DFT results

compound, symmetry, case, theory, remark, theoretical smallest direct gap [eV], experiment
rock-salt NaCl, Fm-3m, "+1.6% uniaxial strain along [110], other dimensions held", PW91, -, 5.114, "unstrained NaCl (rock-salt, Fm-3m): band gap 8.5 eV (approximate)"
trigonal InAl₂PAs₂, "P3m1, No. 156", -2.25% axial strain in the [11̄00] direction, GW (G0W0 from PBE), -, 1.587, -
antifluorite potassium telluride, -, +1% (001) biaxial strain, HSE, -, 2.921, -
zinc telluride (ZnTe), -, -1.5% (110) biaxial strain, GW (G0W0 from PBE), -, 2.278, unstrained ZnTe (F-43m): band gap 2.3 eV (bulk)
rhombohedral MgZnSe₂, "R3̄m, No. 166", "+3.38% shear, axes [112̄0] and [0001]", HSE06@PBE, -, 1.448, -
tetragonal KInSe₂, "I4/mcm, No. 140", same cell size and shape as TlInSe₂, HSE06@PBE, -, 2.732, "KInSe2 (C2/c): optical gap 2.71 eV (at an unstated temperature, from a Tauc plot of absorption, on a film)"
hexagonal NaSrP, "P6̄2m, No. 189", -, rev-vdW-DF2, -, 1.212, -
wurtzite ZnO, P63mc, -, GGA-PBEsol, -, 0.722, band gap 3.3 eV (298 K)
alpha-GeTe, R3m, -3% uniaxial strain along [1-100], GGA-PBE, -, 0.849, -
rhombohedral BeZnSeTe, "R3m, No. 160", +2% axial strain in the [0001] direction, DFT-LDA, -, 1.307, -
PbSnSeTe, R3m, -, HSE, -, 0.374, -
c-boron nitride, -, +2.4% axial strain in the [110] direction, non-SCC DFTB (tight binding), -, 8.329, "BN (hexagonal (layered), P63/mmc): smallest direct gap 6.42 eV (film, 300 K, photocurrent excitation spectroscopy)"
rhombohedral ScGaN₂, "R3̄m, No. 166", -, HSE03, -, 4.005, -
2H-SiC, P63mc, -1.6% biaxial strain in the (11-20) plane, GW (G0W0 from PBEsol), -, 4.878, "unstrained SiC (3C, F-43m): smallest direct gap 6.0 eV (298 K)"
indium(III) phosphide (InP), -, -2.25% axial strain in the [001] direction, GW (G0W0 from LDA), -, 1.190, "unstrained InP (zincblende, F-43m): band gap 1.42 eV (0 K)"
tetragonal lead titanium oxide (PbTiO₃), "P4mm, No. 99", "(001) biaxial strain, ε_∥ = +2.25%, ε_⊥ = 0", GGA-PBEsol, -, 2.169, -
wurtzite zinc(II) sulfide, "P6₃mc, No. 186", +1% axial strain in the [0001] direction, HSE06@PBE, -, 3.417, "unstrained ZnS (2H, P63mc): band gap 3.91 eV (2 K, gap at Gamma)"
LiF, Fm-3m, at 3 GPa, GW (G0W0 from PBE), -, 14.22, "LiF (NaCl structure, Fm-3m) at ambient pressure: band gap 13.6 eV"
gallium(III) arsenide (GaAs), -, -1.2% axial strain in the [110] direction, HSE06@PBE, -, 1.101, "unstrained GaAs (cubic, F-43m): band gap 1.42 eV (direct)"
zinc-blende beryllium sulphide, -, -, PBE+D4, -, 5.638, -
NaCl-type barium telluride, -, -, PBE0, -, 3.282, -
rhombohedral strontium nitride hydride (Sr₂NH), "R3̄m, No. 166", -1.2% axial strain in the [112̄0] direction, GGA-PBEsol, -, 1.712, -
rhombohedral calcium cyanamide (CaCN₂), "R3̄m, No. 166", +0.75% (0001) biaxial strain, WC, -, 4.243, -
tetragonal TiSiC₂, "P4̄m2, No. 115", +2% (110) biaxial strain, GW (G0W0 from PBE), "doubtful: the step to a band edge, which was taken from another method's bands, may not hold here", 0.991, -